First-principles data

HSE06 hybrid DFT run on triclinic nickel metavanadate finished: calculated smallest direct gap = 3.60 eV, density = 4.32 g/cm³, energy relative to the most stable decomposition products = 33 meV per atom
PBE0 run on K2NaAlAs2 in Ibam finished: calculated smallest direct gap = 2.66 eV, density = 2.82 g/cm³, energy relative to the most stable decomposition products = -57 meV per atom; vs expt.: density = 2.85 g/cm³ (orthorhombic, X-ray density)
PBE0 run on BaSrZrSnO6 in F-43m finished: calculated smallest direct gap = 6.84 eV, calculated band gap with SOC = 6.83 eV, density = 6.28 g/cm³, energy relative to the most stable decomposition products = 20 meV per atom
HSE06 hybrid DFT run on Sc2SeS2 in Immm finished: calculated smallest direct gap = 2.58 eV, calculated band gap with SOC = 2.08 eV
HSE06 hybrid DFT run on SrCo4O8 in R-3m finished: calculated smallest direct gap = 2.24 eV
r2SCANh run on ZnAlON in Pmc21 finished: calculated smallest direct gap = 3.73 eV, density = 4.64 g/cm³, energy relative to the most stable decomposition products = -10 meV per atom
HSE06 hybrid DFT run on Ca3InP3 in Pnma finished: calculated smallest direct gap = 1.65 eV, calculated band gap with SOC = 1.63 eV
HSE06 hybrid DFT run on PrCuSe2 in P21/c (remark: 4f levels left out) finished: calculated smallest direct gap = 1.60 eV, calculated band gap with SOC = 1.53 eV
HSE06 hybrid DFT run on CoZrF6 (cobalt hexafluorozirconate) in R-3 finished: calculated smallest direct gap = 5.16 eV, calculated band gap with SOC = 5.11 eV
HSE06 hybrid DFT run on Cu3NbTe4 in I-42m finished: calculated smallest direct gap = 0.80 eV, calculated band gap with SOC = 0.34 eV
HSE06 hybrid DFT run on InTa7O19 in P-6c2 finished: calculated smallest direct gap = 3.69 eV, calculated band gap with SOC = 3.61 eV, density = 8.47 g/cm³, energy relative to the most stable decomposition products = 35 meV per atom
HSE06 hybrid DFT run on AgIn3Sb2Te2 in P-4m2 finished: calculated smallest direct gap = 0.45 eV, calculated band gap with SOC = 0.22 eV
HSE06 hybrid DFT run on LiB6C in Amm2 finished: calculated smallest direct gap = 2.34 eV
HSE06 hybrid DFT run on LaIn3S6 in P21/m finished: calculated smallest direct gap = 2.05 eV
HSE06 hybrid DFT run on ScSbS3 in Pnma finished: calculated smallest direct gap = 2.24 eV, calculated band gap with SOC = 2.13 eV
HSEsol run on Ag2CdSiS4 in I-42m finished: calculated smallest direct gap = 2.20 eV, density = 4.65 g/cm³, energy relative to the most stable decomposition products = 14 meV per atom; vs expt.: Ag2CdSiS4 (Pmn21): band gap = 2.56 eV (powder, diffuse reflectance)